DFT results

1. MoSbO5 (Cc): r²SCAN+rVV10 mean atomic volume 13 Å^3/atom
2. InSiPS2 (Cc): r²SCAN+rVV10 mean atomic volume 23 Å^3/atom
3. SnInO3 (R-3): DFT-r2SCAN magnetic moment per atom 0.0 μB/atom
4. NiCuYS4 (Cm): r²SCAN+rVV10 mass per unit volume 4.43 g/cc, energy relative to competing phases 190 meV/atom, cohesive energy Ec 4.61 eV per atom, Fermi-level density of states 0.16 per eV per atom
5. Mo4Li3O5N3 (C2/m): r²SCANh calculated electronic band gap 1.2 eV
6. Sb4Te2S (R-3m): r²SCAN+rVV10 magnetic moment per atom 0.0 μB/atom
7. Fe2NiSiO6 (C2/m): DFT-HSE06 calculated electronic band gap 3.1 eV
8. bismuth iron oxide (P2_13): r²SCAN+U max. atomic moment 3.94 μB, saturation magnetization 0.00 T, magnetic energy difference ΔE = E_other − EFM (lowest-energy other order) -134 meV per magnetic atom [lab value: BiFeO3 (R3c): saturation magnetisation 0.03213 T (298 K, weak ferromagnetism of thin film, fields up to 10 kOe, VSM); BiFeO3 (rhombohedrally distorted perovskite, R3c): ordered moment 4.11 μB (single crystal, for Fe)]
9. BeSr2Ba2O5 (P2_12_12_1): DFT-r2SCAN calculated electronic band gap 3.7 eV
10. AlInSi2S6 (P1): DFT-r2SCAN mass per unit volume 2.82 g/cc, energy relative to competing phases 18 meV/atom, cohesive energy Ec 4.15 eV per atom
11. Ti2AgLiN2S2 (Pmm2): r²SCANh mean atomic volume 14 Å^3/atom
12. SnRhIn6Cu8O16 (P-1): DFT-r2SCAN mass per unit volume 6.44 g/cc, energy relative to competing phases 63 meV/atom, cohesive energy Ec 4.34 eV per atom, Fermi-level density of states 0.03 per eV per atom
13. Al3Pt2V (R-3m): DFT-r2SCAN ΔHf -0.9 eV per atom
14. zirconium(IV) silicate (I4_1/amd): the RPA on formation and cohesion (on r²SCAN's orbitals) E_coh (RPA) 6.78 eV per atom
15. NiTaB (Pnma): DFT-r2SCAN mass per unit volume 12.79 g/cc, energy relative to competing phases -29 meV/atom, cohesive energy Ec 6.94 eV per atom, Fermi-level density of states 0.08 per eV per atom
16. YNi2C2 (P4/nmm): DFT-r2SCAN ΔHf -0.1 eV per atom
17. CdNa2OF2 (I4/mmm): r²SCAN+rVV10 shear modulus 43 GPa, Young's modulus E 109 GPa
18. RuIrO5 (Cc): r²SCAN+rVV10 ΔHf -0.9 eV per atom
19. Ti2CdSe4 (Fd-3m), double counting: fixed, bands: r2scan, kelvin: 600: r²SCAN+DMFT at 600 K with no U on the anions and a fixed double counting, paramagnetic energy gap from paramagnetic DMFT 0.0 eV, DMFT long-time local moment along one axis in the paramagnetic state, maximum over sites 0.73 μB, largest DMFT instantaneous local moment m_inst along the spin quantisation axis 1.56 μB
20. BaB3C2N (C2): DFT-r2SCAN ΔHf -0.6 eV per atom
21. CrAgAl2 (P4mm): DFT-r2SCAN mean atomic volume 15 Å^3/atom
22. AlB2-type scandium diboride: DFT-r2SCAN bulk modulus 196 GPa [lab value: bulk modulus 196 GPa (powder, high-pressure X-ray diffraction)]
23. CuAl2Sn2P5 (C2): DFT-r2SCAN magnetic moment per atom 0.0 μB/atom
24. In3Co3P4 (Im-3m): r²SCAN+rVV10 magnetic moment per atom 0.0 μB/atom